{"formula": "cubic double perovskite barium magnesium tungstate", "xc": "r²SCAN", "shear modulus (Hill average) [GPa]": 82.81, "Young's modulus (Hill average) [GPa]": 206.7, "elastic constant C11 [GPa]": 219.5, "elastic constant C12 [GPa]": 95.25, "elastic constant C44 [GPa]": 100.4, "Poisson's ratio (Hill average)": 0.248}
{"formula": "titanium mononitride", "sg": "P63/mmc, hexagonal", "xc": "TPSS", "volume [Å³/atom]": 11.3, "observed": "TiN (Fm-3m): volume = 9.49 Å³/atom (diffraction)"}
{"formula": "InAlTe3", "sg": "P21/m, monoclinic", "case": "+3.6% shear strain between [010] and [001]", "xc": "HSE06+D3", "remark": "without LO-TO splitting", "top optical phonon [cm-1]": 401}
{"formula": "BaWO4", "sg": "P21/m", "xc": "LDA", "energy of formation [eV/atom]": -2.89, "observed": "BaWO4 (I41/a): formation enthalpy = -407.7 kcal/mol, or -2.947 eV/atom (298 K)"}
{"formula": "In2Al2P3As", "sg": "P-4m2", "case": "+3% uniaxial strain along [110]", "xc": "HSE06", "calculated band gap [eV]": 1.80}
{"formula": "RbVCl3", "sg": "P63/mmc, hexagonal", "xc": "PBEsol+DMFT", "remark": "not the ground state", "calculated band gap [eV]": 3.08}
{"formula": "SC16 gallium(III) arsenide", "case": "+3% uniaxial strain along [001], other dimensions held", "xc": "GFN1-xTB (tight binding)", "lowest optical phonon at the zone centre (negative if imaginary) [cm⁻¹]": 50.87}
{"formula": "AgSbSe", "sg": "Pmn21", "xc": "rev-vdW-DF2", "density of states within about 0.2 eV of the Fermi level [states/eV per atom]": 0.347}
{"formula": "WMoAl2", "sg": "Pm, monoclinic", "case": "on the lattice of WMoNi2", "xc": "PBEsol", "density of states within about 0.2 eV of the Fermi level [states/eV per atom]": 0.443, "Drude plasma energy (mean over directions) [eV]": 5.652, "resistivity times mean free path, ρλ (mean over directions) [10⁻¹⁶ Ω m²]": 9.660}
{"formula": "In3GaP3As", "sg": "Cm, monoclinic", "case": "-1.2% biaxial strain in the (001) plane", "xc": "evGW@r²SCAN", "calculated band gap [eV]": 1.26}
{"formula": "Al2AsSb", "sg": "Pmn21", "xc": "r²SCAN", "remark": "without LO-TO splitting", "top optical phonon [cm-1]": 357}
{"formula": "hexagonal molybdenum disilicide", "xc": "HSE06", "calculated band gap [eV]": 0.54}